Computed values

* Ba in Im-3m: DFT-r2SCAN Poisson's ratio (Hill average) 0.212, longitudinal speed of sound in a polycrystal 2.174 km/s, transverse speed of sound in a polycrystal 1.314 km/s, elastic Debye temperature 107.6 K [expt.: Poisson's ratio 0.28 (bcc, polycrystal, derived from measured elastic moduli), longitudinal speed of sound 2080 m/s (bcc, 293 K), transverse speed of sound 1160 m/s (W type (bcc)), Debye temperature 110 K (compiled low-temperature limit)]
* Na in Im-3m: DFT (LDA) Poisson's ratio (Hill average) 0.339 [expt.: Poisson's ratio 0.342 (bcc)]
* spinel CdCr₂Se₄ in No. 227: DFT-PBEsol Poisson's ratio (Hill average) 0.347, longitudinal speed of sound in a polycrystal 4.355 km/s, transverse speed of sound in a polycrystal 2.106 km/s, elastic Debye temperature 252.5 K [expt.: Debye temperature 237 K (polycrystal, calorimetric, low-temperature heat capacity)]
* TiN: DFT-r2SCAN Poisson's ratio (Hill average) 0.218, longitudinal speed of sound in a polycrystal 10.27 km/s, transverse speed of sound in a polycrystal 6.163 km/s, elastic Debye temperature 959.1 K [expt.: Poisson's ratio 0.23 (298 K), longitudinal speed of sound 9.4 km/s (Brillouin scattering), transverse speed of sound 5.72 km/s (Brillouin scattering), Debye temperature 650 K]
* rock-salt LiBr in No. 225: DFT-r2SCAN Poisson's ratio (Hill average) 0.226, longitudinal speed of sound in a polycrystal 3.930 km/s, transverse speed of sound in a polycrystal 2.338 km/s, elastic Debye temperature 280.6 K [expt.: Poisson's ratio 0.253 (rock salt, 295 K, Hill average of single-crystal elastic constants, ultrasonic pulse), longitudinal speed of sound 3.621 km/s (isotropic speed), transverse speed of sound 2.072 km/s (NaCl structure, polycrystal, derived from elastic constants and density, VRH average), Debye temperature 340 K (from measurements near half the Debye temperature)]
* Ge₅C₃ in No. 215: PET-OMat-S (machine-learned potential) Poisson's ratio (Hill average) 0.213, Vickers hardness (empirical estimate) 13.44 GPa, longitudinal speed of sound in a polycrystal 6.580 km/s, transverse speed of sound in a polycrystal 3.975 km/s, elastic Debye temperature 534.0 K
* Ta₆HgSn in No. 200: SevenNet-l3i5 (machine-learned potential) Poisson's ratio (Hill average) 0.410, longitudinal speed of sound in a polycrystal 3.880 km/s, transverse speed of sound in a polycrystal 1.514 km/s, elastic Debye temperature 192.0 K
* Pd in Fm-3m: EAM (force field) Poisson's ratio (Hill average) 0.383, longitudinal speed of sound in a polycrystal 4.659 km/s, transverse speed of sound in a polycrystal 2.028 km/s, elastic Debye temperature 278.2 K [expt.: Poisson's ratio 0.39 (296 K, annealed), longitudinal speed of sound 4.599 km/s (298 K, quasi-isotropic), transverse speed of sound 2.005 km/s (cubic, 0 K), Debye temperature 274 K (compiled low-temperature limit)]
* cubic antiperovskite Ca₃NP: r2SCAN+rVV10 Poisson's ratio (Hill average) 0.169, longitudinal speed of sound in a polycrystal 7.375 km/s, transverse speed of sound in a polycrystal 4.654 km/s, elastic Debye temperature 554.9 K
* Li₃TlSe₃ in No. 221: PET-MAD-S 1.6 (machine-learned potential) Poisson's ratio (Hill average) 0.266, longitudinal speed of sound in a polycrystal 3.825 km/s, transverse speed of sound in a polycrystal 2.160 km/s, elastic Debye temperature 246.3 K
* delta-HfN: DFT-r2SCAN Poisson's ratio (Hill average) 0.255, longitudinal speed of sound in a polycrystal 6.117 km/s, transverse speed of sound in a polycrystal 3.510 km/s, elastic Debye temperature 514.6 K [expt.: Poisson's ratio 0.28 (sound velocity), Debye temperature 291 K (NaCl type, 298 K, diffraction, X-ray Debye-Waller factors)]
* NaLiSrGeS₄ in No. 82: DFT-PBEsol (remark: doubtful) Poisson's ratio (Hill average) 0.315, transverse speed of sound in a polycrystal 2.348 km/s, elastic Debye temperature 280.6 K
* Sr₂ZnTeO₆ in No. 225: DFT-PBEsol Poisson's ratio (Hill average) 0.279, longitudinal speed of sound in a polycrystal 6.219 km/s, transverse speed of sound in a polycrystal 3.441 km/s, elastic Debye temperature 492.2 K
* MnFePBr in No. 25: rVV10 Poisson's ratio (Hill average) 0.281
* FeCoPt₂ in No. 47: DFT-PBEsol Poisson's ratio (Hill average) 0.303, longitudinal speed of sound in a polycrystal 4.912 km/s, transverse speed of sound in a polycrystal 2.611 km/s, elastic Debye temperature 367.7 K
* Fe in No. 225: PW91 (remark: doubtful) Poisson's ratio (Hill average) 0.306, longitudinal speed of sound in a polycrystal 7.340 km/s, transverse speed of sound in a polycrystal 3.879 km/s, elastic Debye temperature 594.1 K [expt.: Fe (Im-3m): longitudinal speed of sound 5957 m/s (293 K), transverse speed of sound 3240 m/s (293 K); Fe (phase not stated): Debye temperature 470 K (low-temperature limit, approximate); Fe (α, bcc, Im-3m): Poisson's ratio 0.28]
* zinc-blende Sn₀.₅Ge₀.₅: DFT-r2SCAN Poisson's ratio (Hill average) 0.232, longitudinal speed of sound in a polycrystal 4.312 km/s, transverse speed of sound in a polycrystal 2.548 km/s, elastic Debye temperature 274.3 K
* BeAlCo₂ in No. 225: DFT-PBEsol Poisson's ratio (Hill average) 0.250, longitudinal speed of sound in a polycrystal 7.509 km/s, transverse speed of sound in a polycrystal 4.336 km/s, elastic Debye temperature 666.4 K
* Li₃Mg₅ in No. 229: MEAM (force field) Poisson's ratio (Hill average) 0.241